First-principles data

| formula | symmetry | case | experiment | method | remark | computed direct band gap [eV] |
|---|---|---|---|---|---|---|
| wurtzite GaP | P6₃mc | - | GaP (P63mc): band gap 2.19 eV (nanostructure, film, 10 K, photoluminescence excitation) | WC | - | 1.172 |
| Na2PtC2 | P-3m1 | - | - | HSE06@PBE | - | 1.103 |
| GaAs | - | in the GaP lattice | unstrained GaAs (F-43m): band gap 1.4 eV (300 K) | HSE06 hybrid DFT | - | 2.478 |
| HfSnS₄ | P-3m1 | biaxially strained by -1.2% in the (0001) plane | - | GW (G0W0 from PBE) | - | 2.553 |
| CuPt-ordered GaAlAs2 | R3m | at 1.5 GPa | - | AM05 | - | 0.761 |
| YGa₅N₆ | P2/m | - | - | MS2 | doubtful: the gap is so narrow that the bands may be crossed or inverted | 0.132 |
| BaPbSn₂O₆ | Pmm2 | - | - | revPBE | - | 1.810 |
| GaBN₂ | R3m | - | - | GW (G0W0 from PBE) | - | 4.802 |
| K2SeO | P63mc | +1.6% uniaxial strain along [0001], other dimensions held | - | PBE0@PBE | - | 2.905 |
| Cu2InScO4 | P-3m1 | - | - | DFT (PBEsol) | - | 1.156 |
| ordered AlP₀.₅As₀.₅ | R3m | biaxially strained by +1% in the (0001) plane | - | PBE0@PBE | - | 3.537 |
| ZnSnAl₄O₈ | C2/m | - | - | HSE06@PBE | - | 2.341 |